First-principles data

When Pb3Bi(PO4)3 [Cc] is calculated with HSEsol, the computed band-gap energy is 5.08 eV. When monoclinic gallium(III) selenide (r2SCAN-optimized structure) is calculated with r²SCAN's gap plus its shift to 300 K, by r²SCAN's harmonic phonons, and in part a learned potential's expansion of a structure that it relaxed and DFT didn't, the computed band-gap energy is 1.37 eV. Measurements on Ga2Se3 (Cc) find a band gap of 2.28 eV (optical absorption edge). When zinc tungstate [P2/c] is calculated with B3LYP, the computed band-gap energy is 4.73 eV. When potassium lead chloride [P2<sub>1</sub>/c] (using the r2SCAN-rVV10 relaxed structure) is calculated with HSE (remark: it relaxed far from the starting structure), the computed band-gap energy is 4.59 eV. Experiment gives it a band gap of 4.79 eV (monoclinic). When Rb<sub>2</sub>In<sub>2</sub>(Te<sub>4</sub>O<sub>10</sub>)(TeO<sub>3</sub>)<sub>2</sub> [P-1] (r2SCAN-optimized structure) is calculated with r²SCAN0, the computed band-gap energy is 5.31 eV. When perite PbBiO<sub>2</sub>Cl is calculated with r²SCAN+D3, the computed band-gap energy is 2.52 eV. When it is measured, the optical gap is 2.45 eV (at an unstated temperature, by diffuse reflectance, on a powder). We ran mTASK on Ba<sub>2</sub>YInTe<sub>5</sub> [Cmc2<sub>1</sub>] (using the r2SCAN-rVV10 relaxed structure) and found that its computed band-gap energy is 1.78 eV. Experimentally, it has a band gap of 1.36 eV (powder, diffuse reflectance). We ran MS2 on PbCrO4 [P21/c] and found that its computed band-gap energy is 1.95 eV. As measured, it has a band gap of 2.3 eV.